Computed values

CsCl2 (I4/mmm) by PBEsol → mean atomic volume 37.6 Å³ per atom
In6NSbP2As2 (No. 8) by PBEsol → mean atomic volume 25.7 Å³ per atom
ScTiHf2Pd12 (No. 139) by r²SCAN → mean atomic volume 15.5 Å³ per atom
SrMgCdSbBi (Cm) by PBEsol → mean atomic volume 30.4 Å³ per atom
TiMoSeTe3 (C2/m) by rVV10 → mean atomic volume 25.7 Å³ per atom
BaNiSi (No. 129) by r²SCAN → mean atomic volume 27.1 Å³ per atom
Cs2RbIn9 (No. 119) by PBEsol → mean atomic volume 34.6 Å³ per atom
Ca7Pd2Au2 (Imm2) by MACE-MPA-0 (machine-learned potential) → mean atomic volume 28.3 Å³ per atom
CdHg3Zn6S10 (Pm) by SevenNet-l3i5 (machine-learned potential) → mean atomic volume 22.7 Å³ per atom
BaAg2Zn2 (No. 139) by PBEsol → mean atomic volume 22.3 Å³ per atom
TaMo3Se8 (No. 6) by rVV10 → mean atomic volume 21.6 Å³ per atom
corundum-type Ti2O3 (R-3c) by PBEsol → mean atomic volume 10.2 Å³ per atom; vs measured: volume = 10.53 Å³/atom (diffraction)
CrIr (No. 187) by PET-OMat-S (machine-learned potential) → mean atomic volume 13.1 Å³ per atom
CuAg3O4 (No. 69) by PBEsol → mean atomic volume 13.4 Å³ per atom
Cd2Hg8SeS3Te6 (Pm) by Stillinger-Weber (force field) → mean atomic volume 30.3 Å³ per atom
ordered In0.6Ga0.4P0.4As0.6 (No. 8) by HSE06 → mean atomic volume 25.2 Å³ per atom